formula	space group	case	theory	remark	result	observed
tetragonal SrLaZr<sub>2</sub>O<sub>6</sub>	#121	-	r2SCAN-L	-	N(E) within ~0.2 eV of E<sub>F</sub> 0.401 states/eV per atom	-
tetragonal Cd<sub>4</sub>Co	#87	-	PBEsol	-	average volume per atom 18 Å^3/atom	-
monoclinic Li<sub>2</sub>SnPbBr<sub>6</sub>	#6	-	PBEsol	-	CBM effective mass 0.52 m_e	-
orthorhombic ThSeF<sub>2</sub>	#59	-	HSE06	-	mass density 8.388 g/cm^3; average distance from each atom to its closest neighbor 2.585 Å; length of lattice vector a 4.142 Å; unit-cell edge length b 5.442 Å; c 6.131 Å; mean Se-site bond distance (CN = 16) 3.271 Å	-
L12 Pt<sub>3</sub>Sn	-	-	PET-OMAD-S (machine-learned potential)	-	average volume per atom 16 Å^3/atom	volume = 16.00 Å³/atom (diffraction)
ZrNi4Cu	F-43m	-	r2SCAN+rVV10	-	heat of formation -0.3 eV atom⁻¹	-
hexagonal WCo<sub>5</sub>	#189	on the lattice of CuCo5	r2SCAN	-	N(E) within ~0.2 eV of E<sub>F</sub> 0.959 states/eV per atom; spin polarization around the Fermi energy -32.85 %; largest on-site spin moment 1.444 μ_B	-
tetragonal WMo<sub>2</sub>Al	#131	-	PBEsol	-	intrinsic resistivity at 300 K 20 uOhm cm	-
trigonal ordered NbS<sub>0.5</sub>Se<sub>1.5</sub>	#156	-	HSE06+D3(BJ)	-	average volume per atom 19 Å^3/atom	-
8H-ZnS	P63mc	+1.6% biaxial strain in the (11-20) plane, other dimensions held	Stillinger-Weber (force field)	-	E(ε) − E(0) 4.925 meV per atom; mean in-plane stress σ<sub>∥</sub> (positive = tensile) 2.369 GPa	-
tetragonal CaZnGa<sub>2</sub>Al	#119	+3% biaxial strain in the (001) plane, other dimensions held	HSE06	-	lowest optical phonon frequency at Γ (imaginary shown as negative) 76.65 1/cm	-
NaBeAs	P63/mmc	-	MS0	-	heat of formation -0.5 eV atom⁻¹	-
NdRuSi3	I4mm	-	PBEsol+SOC	-	N(E) within ~0.2 eV of E<sub>F</sub> 1.239 states/eV per atom; largest on-site spin moment 2.900 μ_B; magnitude of the largest atomic orbital magnetic moment 1.972 μ_B	-
triclinic Sn<sub>2</sub>Ge<sub>7</sub>CSi<sub>2</sub>	#1	-	HSE06	doubtful: it includes the strain energy of another functional's geometry	SnGe<sub>4</sub>Si–SnC<sub>4</sub>Si mixing energy (Cm endmembers as reference) 76.34 meV per atom	-
tetragonal BaCa<sub>2</sub>SiO<sub>5</sub>	#111	-	r2SCAN+D4	doubtful	harmonic average of the effective mass of holes over crystal directions 0.891 m_e	-
cubic Mg<sub>3</sub>AsCl<sub>3</sub>	#221	-	PET-OMAD-S (machine-learned potential)	-	Voigt–Reuss–Hill shear modulus 35.74 GPa; VRH-averaged elastic modulus E 88.13 GPa; second-order elastic constant C<sub>11</sub> 108.4 GPa; second-order elastic constant C<sub>12</sub> 28.33 GPa; second-order elastic constant C<sub>44</sub> 33.12 GPa; ν (Hill average) 0.233	-
monoclinic Ca<sub>6</sub>SeS<sub>5</sub>	#12	-	PET-OMAD-S (machine-learned potential)	-	bulk modulus K 59 GPa	-
Ir2Zn3	P-3m1	-	HSE06	-	average volume per atom 16 Å^3/atom	-
monoclinic Na<sub>2</sub>HgSiS<sub>3</sub>Te	#8	-	DD-RSH-CAM	-	calculated direct gap E<sub>g</sub>,dir 2.545 eV	-
tetragonal Ga<sub>4</sub>N<sub>2</sub>PAs	#121	-	HSE06	-	calculated bandgap 0.0 eV	-
tetragonal Ta<sub>3</sub>In	#123	+2.4% biaxial strain in the (100) plane, other dimensions held	PET-MAD-S 1.6 (machine-learned potential)	-	lowest optical phonon frequency at Γ (imaginary shown as negative) 100.3 1/cm	-
SrIrCuZn	R3m	-0.5% uniaxial strain along [1-100]	HSE06	-	calculated bandgap 0.0 eV	-
4H-SnS<sub>2</sub>	-	-1% biaxial strain in the (0001) plane	DD-r2SCANH	-	calculated bandgap 2.4 eV	unstrained SnS2 (4-layer polytype, P63mc): band gap = 2.22 eV (optical absorption)
monoclinic ZnCdSSe	#8	-	r2SCAN	-	min. S–1NN distance 2.319 Å; longest S bond length in the first coordination shell 2.545 Å	-